First-principles data

* A15 IrCr3: r²SCAN+D3 ΔE_f -0.04 eV atom⁻¹
* orthorhombic GaLiO2 in Pna2_1, orthorhombic: r²SCAN+D3 cell length a 5.374 Å, unit-cell edge length b 6.317 Å, length of lattice vector c 4.980 Å; vs experimental value: a = 5.406, b = 6.38, c = 5.013 Å (beta, orthorhombic, Pna2_1 setting, X-ray powder diffraction, on the paper's own axes)
* Nb in Im-3m: MS2 bulk modulus B_0 180 GPa; vs experimental value: bulk modulus 171.8 GPa (bcc, single crystal)
* hexagonal Gd5Si3 in P6_3/mcm, hexagonal: r²SCAN cell volume per atom 25.6 Å^3/atom; vs experimental value: volume 25.19 Å³/atom (diffraction)
* perovskite CoHoO3: LAK ΔE_f -2.67 eV atom⁻¹
* chalcopyrite GaLiTe2, on the r2SCAN+rVV10 structure: DD-RSH-CAM with spin-orbit coupling calculated minimum direct band gap 2.85 eV; vs experimental value: band gap 2.31 eV (chalcopyrite)
* Sc5Ga3 in P63/mcm: vdW-DF3-opt2 magnetic moment per atom 0.00 Bohr magnetons per atom
* K2SiO3 in P21/c: r²SCANh cell length a 6.255 Å, unit-cell edge length b 12.749 Å, length of lattice vector c 15.705 Å, β 107.29 degrees